First-principles data

Formula, Space group, System, experiment, Functional, Result
AlInZn3O6, #160, -, -, "AMSET without the carriers' screening of phonons (r2SCAN's bands fitted to HSE06's, with spin-orbit coupling)", mobility of electrons at 900 K by AMSET 15 cm²/(V s); peak power factor with electrons at 900 K by AMSET 2.1 μW/(cm K²); Seebeck coefficient with 10¹⁹ electrons per cm³ at 900 K by AMSET -268 μV/K; peak figure of merit with electrons at 900 K for an assumed lattice 0.17; mobility of electrons at 900 K by AMSET along the second-best axis 17 cm²/(V s); rate at which polar phonons scatter electrons in the pure crystal at 900 K 328.2 per ps
NaBaSn2, Pnma, -, -, r2SCAN+rVV10, net moment 0.00 μB/atom
Y4SrSe5, #166, -, -, r2SCAN meta-GGA, volume 25.0 Å³/atom
Gd3WO9B, #173, -, -, "HSE06, on the structure from r2SCAN, of the electrons alone, at long wavelengths", birefringence in HSE06 0.020; refractive index in HSE06 1.999
MgSnP2, I-42d, "temperature: 900, carriers: electrons, doping: 19", -, r2SCAN meta-GGA, mobility of electrons at 900 K by AMSET along the second-best axis 38 cm²/(V s); share of polar phonons in the pure crystal's scattering of electrons at 900 K 90 %; rate at which polar phonons scatter electrons in the pure crystal at 900 K 90.1 per ps; mobility with 10¹⁹ electrons per cm³ at 900 K by AMSET 29 cm²/(V s); conductivity with 10¹⁹ electrons per cm³ at 900 K by AMSET 47 S/cm; peak power factor with electrons at 900 K by AMSET along the best axis 43.8 μW/(cm K²)
chalcopyrite-type CuPN2, -, -, -, HSE06 hybrid DFT, net moment 0.00 μB/atom
In2Bi2Te5, #164, -, -, r2SCAN+rVV10, "barrier to sliding 2.98 meV/Å²; barrier to sliding, at the harder gap if there are two 2.98 meV/Å²"
Y6C2N, #12, -, -, r2SCAN meta-GGA, largest atomic moment 0.04 μB; magnetisation 0.06 T; size of the spin polarisation at Fermi level 3 %
ordered Zr4.5Ti0.5In, #123, -, -, linear response in r2SCAN, electron-phonon coupling λ 0.69
monoclinic Nb6C5, -, -, volume 12.00 Å³/atom (diffraction), r2SCAN meta-GGA, volume 12.2 Å³/atom
GaIrY2, #11, -, -, r2SCAN meta-GGA, bulk modulus 87 GPa
Ga4CdAs4S, #160, carriers: holes, -, HSE06 hybrid DFT, "hole mass in HSE06, in the lightest direction 0.22 mₑ; hole mass in HSE06, in the heaviest direction 10.77 mₑ; assured density-of-states mass of the holes in HSE06 0.43 mₑ; complexity factor of the holes in HSE06 1.5; assured complexity factor of the holes in HSE06 1.5; least vertical distance from the holes' band to the next, near its edge, in HSE06 0.16 eV"
NiZnSi2O6, #15, -, -, r2SCAN+U, volume 10.8 Å³/atom
ScTbTe, #129, (001) surface plane, -, DFT (PBEsol), surface energy 1.11 J/m2
ZrSb, #63, -, -, vdW-DF-cx, net moment 0.00 μB/atom
zincochromite (zinc chromite), -, -, -, "r2SCAN with the gap of HSE06, with independent particles", film's extinction coefficient k at 193 nm 0.29; film's refractive index n at 193 nm 2.41